Simulation summary

r²SCAN predicts that a (100) slab of Mo8Ga15InO48 [Fmm2] has a γ_surf of 0.7 J m⁻².

r²SCAN+D4 predicts that SiAs [P-3m1] has a total magnetic moment per atom of 0.0 μB per atom.

r²SCAN predicts that a (011) slab of Mg4Sb2O9 [P-1] has a valence band maximum below the vacuum level of 5.7 eV.

the study of doping limits (r²SCAN+rVV10, against HSE06's band edges) predicts that Cs2Te2 [Pbam] has an E_pin(p-type) − E_VBM of -0.67 eV.

r²SCAN predicts that a (103) slab of Pt5LaGe2 [Immm] has a γ_surf of 1.1 J m⁻².

r²SCAN+U gives V2Ga4O9 [C2/m] a maximum magnetic moment on an individual atom of 1.52 μ_B, a J_s of 0.00 T and an energy advantage of parallel spin alignment over the best alternative arrangement of -12 meV per magnetic atom.

r²SCAN gives Ni2HfGe [Fm-3m] a total magnetic moment per atom of 0.0 μB per atom.

DD-r²SCANH with spin-orbit coupling gives TeOF2 [P2_1] a calculated bandgap energy of 7.1 eV.

r²SCAN predicts that SrSeO3 [Pnma] has a bulk modulus K of 56 GPa.

r²SCAN predicts that V4Ni2O9 [P-3c1] has a ΔH_f of -2.3 eV per atom.

r²SCAN gives a (102) slab of Cd8Hg15Mg8CaS32 [I-4] a γ_surf of 0.4 J m⁻².

an optimally tuned hybrid (PBE-based, with a spin-orbit correction) predicts that ZnLa2BaO5 [I4/mcm] has a calculated direct–fundamental bandgap difference (optimally tuned hybrid functional) of 0.33 eV.

vdW-DF-cx gives Bi2Pb2Se5 [P-3m1] a ΔH_f of -0.5 eV per atom.

RPBE predicts that a (131) slab of CoFeB [Fmmm] has a ΔE_H (RPBE) of -0.499 eV.

G0W0 with the Wannier-Mott model (from r²SCAN) predicts that FeSi-type RuSi [P213] has a lowest direct excitonic transition energy from G₀W₀ and the Bethe–Salpeter equation of 0.55 eV.

r²SCAN+U, scaled to measurement predicts that MgAl2GeN4 [Pmn21] has a Mn²⁺ luminescence energy from r2SCAN+U of 2.17 eV.

r²SCAN predicts that Al3Mn [P-3m1] (remark: the magnetic order is undecided) has a total magnetic moment per atom of 0.1 μB per atom.

the study of a defect (r²SCAN, against HSE06's band edges) predicts that interstitial Mg in PdSe2 [C2/c] has a mid-gap defect formation energy in the most favourable chemical-potential limit of 1.31 eV and a midgap interstitial formation energy E_form relative to the elemental phase of -1.45 eV.

r²SCAN gives CrAlLa2O6 [P2_1/c] a total magnetic moment per atom of 0.0 μB per atom.

r²SCAN gives PbBaF6 [R-3m] a V/N of 16 A^3/atom. In the lab, PbBaF6 (R-3m) shows a volume of 15.08 Å³/atom (diffraction).

r²SCAN+D4 predicts that AlBi2S4Br [Pm] has a ΔH_f of -0.7 eV per atom.

r²SCAN+U predicts that the (001) surface of α-MnMoO4 [C2/m] (on: anion) has an adsorption energy of atomic hydrogen on a surface anion of 0.05 eV.

r²SCAN gives TiMn3 [Cm] a ΔH_f of -0.1 eV per atom.

HSE gives Ge3TeSe2 [P3m1] a calculated smallest direct gap of 0.82 eV.

HSE gives MgAg2GeS4 [I-4] a total magnetic moment per atom of 0.0 μB per atom.

DFT-LDA predicts that YPd2P2 [I4/mmm] has a bulk modulus K of 160 GPa.

r²SCAN+rVV10 predicts that Cd11FeAs24 [C222] has a bulk modulus K of 49 GPa.

r²SCAN predicts that a (001) slab of Zn6AgRh5 [Immm] has a γ_surf of 1.7 J m⁻².

r²SCAN gives Co7Ge8TaTe8 [P1] a total magnetic moment per atom of 0.0 μB per atom.

r²SCAN gives SrBa4O5 [I4/m] a density of 5.81 g cm⁻³, a formation energy with respect to competing phases of 15 meV per atom and an atomisation energy per atom of 5.19 eV per atom.

r²SCAN gives CuGeAsS [Pmn2_1] a calculated bandgap energy of 0.2 eV.

r²SCAN gives Hf4N5 [I4/m] an E_surf for the lowest-energy termination of the most easily formed face of 1.40 J m⁻² and a work function of the most stable termination of the lowest-energy surface of 2.75 eV.